Calculated properties

PBEsol predicts that the (110) surface of W3Mo2 (I4/mmm) (4.4 Å film) has a vacuum work function of 4.57 eV.
PBEsol gives the (101) surface of γ-SnF2 (P41212) (8.6 Å film) a surface energy γ of 0.14 J/m².
r2SCAN gives a Nb_Re center in ReO3 (P6322, No. 182) (under +1.5% of biaxial strain in the (0001) plane, 8.33% Nb) an electronic density of states near the Fermi level (within about 0.4 eV) of 0.246 states/eV per atom.
PBEsol gives a Ti2Mo2CN(100) slab (I-4m2, No. 119) (8.4 Å film) an electronic density of states near the Fermi level (within about 0.2 eV) of 0.735 states/eV per atom.
PBE gives fcc La a V/N of 37.1 A^3/atom. In experiments on it, the volume is 37.03 Å³/atom (diffraction).
PBE gives a Ta_Ti center in rhombohedral BaTiO3 (1 in 7) an a of 5.727 Å, a c-axis lattice parameter of 7.018 Å, a mean distance between the dopant and its 3 nearest neighbours of 2.013 Å and a relative change in mean atomic volume of -1.388 %.
PBEsol gives N substituting for O (site 3 of 3) in Ba3Ti2O7 (Fmm2) (1 in 14) a calculated E_LUMO − E_HOMO of 0.000 eV.
HSE06@PBE gives an orthorhombic MgGeN2(100) slab (8.3 Å film) an ionization energy of 5.75 eV.
PBE gives a Cu_i^0 center in grattarolaite (Fe3PO7) (33-atom cell, from the pure elements) (remark: not the ground state; doubtful) an E_f of 0.79 eV.
PBEsol gives Zn substituting for Ga (next to 3 As and 1 P) in In2Ga4PAs5 (Pmm2) (1 in 8) an a of 4.063 Å, a cell parameter along the b axis of 12.26 Å, a c-axis lattice parameter of 5.742 Å, a mean distance between the dopant and its 4 nearest neighbours of 2.413 Å and a relative change in mean atomic volume of -0.408 %.
PBEsol predicts that IrPtGeSi (Pmc21) has a V/N of 15.1 A^3/atom.
r2SCAN gives a Ba_K center in KO3Br (R3m, No. 160) (25% Ba) (remark: doubtful) an a of 5.932 Å and a c-axis lattice parameter of 7.933 Å.